- pyrite FeS2 (Pa-3), at 10 GPa: DFT (PBEsol) calculated bandgap 0.19 eV
- Mg2SeTe (I-42d): DSH calculated bandgap 3.86 eV
- W₃MoN₄ (P-6m2, No. 187): HSE06 hybrid DFT calculated bandgap 0.00 eV
- MgZn₄Se₂Te₃ (I-4m2, No. 119): HISS+SOC calculated bandgap 2.14 eV
- ZnAl2SnN4 (Pm): r²SCANh calculated bandgap 2.02 eV
- RbBa₂TaO₅ (Immm, No. 71): DD-RSH-CAM calculated bandgap 6.19 eV
- Ba₃Sr (Cmmm, No. 65): DFT-LDA calculated bandgap 0.00 eV
- Rh2Sb (Fm-3m): HSEsol calculated bandgap 0.00 eV
- rock-salt barium telluride, +3% biaxial (110) strain at constant perpendicular cell length: DFT (PBEsol) calculated bandgap 1.48 eV
- PbLa₂TiO₆ (P2₁/c, No. 14): HSE06 hybrid DFT calculated bandgap 3.02 eV
- SBr (Aea2, No. 41), at 6 gigapascals: HSE06+D3 calculated bandgap 2.51 eV
- Cd₂SiGePAs₃ (P1, No. 1): HSE06 hybrid DFT calculated bandgap 1.27 eV
- InGa₃N₄ (P-43m, No. 215): CAM-B3LYP calculated bandgap 5.04 eV; vs experiment: In0.25Ga0.75N (alloy, wurtzite, P63mc): band gap 2.71 eV (film, spectroscopic ellipsometry)
- SrCaRu₂P₂ (Imma, No. 74): r2SCAN meta-GGA calculated bandgap 0.00 eV
- ilmenite-type ZnSnO3 (R-3): HSE06 hybrid DFT calculated bandgap 3.36 eV; vs experiment: optical gap 3.7 eV (at an unstated temperature, by optical absorption)
- CaCoOS (Cmc2₁, No. 36), under +1.5% shear between [010] and [100]: HISS calculated bandgap 4.07 eV
- SnSi₂ (Imma, No. 74): optB88-vdW calculated bandgap 0.00 eV
- ScNbO₄ (scandium niobate) (Pnc2, No. 30), with the lattice vectors of AlNbO₄: DFT (PBEsol) calculated bandgap 3.10 eV; vs experiment: unstrained ScNbO4 (monoclinic wolframite-type, P2/c): band gap 4.8 eV (powder, UV-vis diffuse reflectance)
- NbVW₂ (Cmmm, No. 65): PBEsol+DMFT calculated bandgap 0.00 eV
- Si₂CGe (P6₃mc, No. 186): LAK calculated bandgap 0.00 eV
- MgZnSe₂ (R-3m, No. 166): r2SCAN meta-GGA calculated bandgap 0.85 eV
- NbGaF₆ (P312, No. 149), biaxially strained by -0.8% in the (0001) plane: rMS-RPBEl calculated bandgap 3.98 eV
- CsAuTeSe₂ (C2/c, No. 15): HSE06 hybrid DFT calculated bandgap 1.80 eV
- PdAg (Fd-3m): TM calculated bandgap 0.00 eV
- YAlO3 (R3c), on the lattice of BiAlO3: DFT (PBEsol) calculated bandgap 5.14 eV
- In₂Al₅P₃Bi₄ (R3m, No. 160), with the lattice vectors of In₂Al₅P₃Sb₄: HSE06 hybrid DFT calculated bandgap 0.00 eV
- Cu₃Sc₃SeS₅ (P31m, No. 157), with the lattice vectors of Cu₃Al₃SeS₅: HSE06 hybrid DFT calculated bandgap 1.00 eV
- Hf₂TaNbSiGe (C2/c, No. 15): HISS calculated bandgap 0.00 eV
- HfTa₂N (P4/nmm, No. 129): WC calculated bandgap 0.00 eV
- Mo₂RuNi (Cmmm, No. 65): revTPSS calculated bandgap 0.00 eV
- PbCdSe₂ (R3m, No. 160): vdW-DF2 calculated bandgap 0.59 eV
- InGaPAs (R3m, No. 160): TPSS (remark: doubtful: the gap is so narrow that the bands may be crossed or inverted) calculated bandgap 0.13 eV